When AuZr2Hf (P4/mmm, tetragonal) is calculated with PBEsol, the average volume per atom is 20.6 Å3/atom.
When InBP2 (R3m, rhombohedral) is calculated with PET-MAD-S 1.6 (machine-learned potential), the average volume per atom is 18.1 Å3/atom.
When Sn4Pd2La3 (C2/m, monoclinic) is calculated with PET-OMat-S (machine-learned potential), the average volume per atom is 26.7 Å3/atom.
We ran PBEsol on fcc nickel and found that its average volume per atom is 10.4 Å3/atom. Experiment gives Ni (Fm-3m) a volume of 10.94 Å³/atom (diffraction).
When Co6NbTa6 (R-3m, rhombohedral) is calculated with r2SCAN, the average volume per atom is 14.1 Å3/atom.
When ordered Ta1.5Nb0.5O3 (P-1, triclinic) is calculated with HSE06, the average volume per atom is 13.6 Å3/atom.
We ran PET-OMat-S (machine-learned potential) on GaIn5Y6 (Cmmm, orthorhombic) and found that its average volume per atom is 26.0 Å3/atom.
We ran MACE-MPA-0+D3(BJ) (machine-learned potential) on Ca3SiO (Imma) and found that its average volume per atom is 20.7 Å3/atom. In experiments on Ca3SiO (Pnma), the volume is 20.98 Å³/atom (diffraction).
When CaSr3Ba4Te8 (R-3m, rhombohedral) is calculated with PBEsol, the average volume per atom is 38.3 Å3/atom.
When InAl2B3P3Sb3 (P31m, trigonal) is calculated with PBEsol, the average volume per atom is 20.0 Å3/atom.
We ran HSE06 on PtNiIr16 (C2/m, monoclinic) and found that its average volume per atom is 13.9 Å3/atom.
When MgSrBaSi2O7 (P21, monoclinic) is calculated with SevenNet-0 (machine-learned potential), the average volume per atom is 15.0 Å3/atom.
When ordered CdS0.4Se0.6 (C2, monoclinic) is calculated with MACE-MPA-0 (machine-learned potential), the average volume per atom is 28.6 Å3/atom.
When CsH (cesium hydride) (P63/mmc, hexagonal) is calculated with PBEsol, the average volume per atom is 29.6 Å3/atom. Experimentally, CsH (Fm-3m) has a volume of 32.40 Å³/atom (diffraction).
When PtCo (P-3m1, trigonal) is calculated with PBEsol, the average volume per atom is 13.1 Å3/atom. As measured, PtCo (P4/mmm) has a volume of 13.34 Å³/atom (diffraction).
We ran r2SCAN on LaPtNi3Pd (Imma) and found that its average volume per atom is 15.8 Å3/atom.